Simulation summary

Pt₃Mo (space group No. 194) by DFT (r2SCAN) → ΔHf -0.25 eV per atom
TiWMo₂Si₄ (space group No. 25) by DFT (r2SCAN) → ΔHf -0.22 eV per atom
In3GaAs3Sb (space group Pm) by r2SCAN+SOC → ΔHf -0.32 eV per atom
Ga₂PdPtTi₂ (space group No. 187) by WC → ΔHf -0.77 eV per atom
ScPS₄ (space group No. 2) by rVV10 → ΔHf -1.06 eV per atom
In₂CdS₂Se₂ (space group No. 5) by r2SCAN+D3(BJ) → ΔHf -0.78 eV per atom
K2SrMgP2 (space group P-4m2) by hybrid DFT (HSE06) → ΔHf -0.67 eV per atom
AlPtRhHf (space group No. 119) by DFT-PBEsol → ΔHf -1.01 eV per atom
NbMoO₄ (space group No. 113) by DFT (r2SCAN) → ΔHf -2.42 eV per atom
La4SnSe3 (space group I4/mmm) by DFT-PBEsol → ΔHf -1.72 eV per atom
RhTi₂ (space group No. 139) by DFT (r2SCAN) → ΔHf -0.68 eV per atom
In₉MoNb₂ (space group No. 69) by DFT-PBEsol → ΔHf 0.10 eV per atom
TiTaSi₂As₂ (space group No. 99) by hybrid DFT (HSE06) → ΔHf -0.67 eV per atom
Cd4SeO3 (space group P-43m) by PBEsol+D3 → ΔHf -0.84 eV per atom
Mo₃Nb₂W (space group No. 123) by rev-vdW-DF2 (remark: doubtful: it includes the strain energy of another functional's geometry) → ΔHf -0.11 eV per atom
Mg₃YCa₂ (space group No. 123) by revTPSS (remark: doubtful: it includes the strain energy of another functional's geometry) → ΔHf -0.08 eV per atom
Ta₃ZrGe₂ (space group No. 42) by DFT (r2SCAN) → ΔHf -0.43 eV per atom
HfZrCSb (space group P63mc) by PET-OMat-S (machine-learned potential) → ΔHf -0.81 eV per atom
CdMgSe₂ (space group No. 160) by DFT-PBEsol → ΔHf -0.89 eV per atom
Al₂InAs₂P (space group No. 6) by SevenNet-0+D3(BJ) (machine-learned potential) → ΔHf -0.38 eV per atom
InNiGe (space group No. 216) by DFT (r2SCAN) → ΔHf -0.13 eV per atom
Y2S2Te (space group P-3m1) by DFT-PBEsol → ΔHf -1.91 eV per atom
PtRu₂ (space group No. 187) by DFT (r2SCAN) → ΔHf 0.05 eV per atom
TaNaO₃ (space group No. 148) by DFT-PBEsol → ΔHf -2.68 eV per atom [measured: TaNaO3 (orthorhombic perovskite, Pnma): formation enthalpy -2.856 eV/atom (powder, 298 K, oxide melt solution calorimetry with thermochemical cycle)]
NiSrSi₂ (space group No. 166) by MS1 → ΔHf -0.43 eV per atom
Al₃Cd₃Sb₃SO₂ (space group No. 8) by DFT-PBEsol → ΔHf -0.59 eV per atom
Nb₅Ti₂ (space group No. 166) by hybrid DFT (HSE06) → ΔHf 0.04 eV per atom
AgMoZr₂ (space group No. 123) by SevenNet-l3i5 (machine-learned potential) (remark: doubtful: it relaxed to a cell whose proportions differ from the given one's by over 8%) → ΔHf -0.11 eV per atom
V₆CN₂ (space group No. 149) by DFT-PBEsol → ΔHf -0.95 eV per atom
Sb3O4Br (space group P4/mmm) by DFT (LDA) → ΔHf -1.40 eV per atom
GaS (space group No. 58) by DFT-PBEsol → ΔHf -0.60 eV per atom [measured: GaS (P63/mmc): formation enthalpy -46.4 kcal/mol, or -1.01 eV/atom (298 K, combustion calorimetry)]
NiPdSi (space group No. 131) by DFT (r2SCAN) → ΔHf -0.45 eV per atom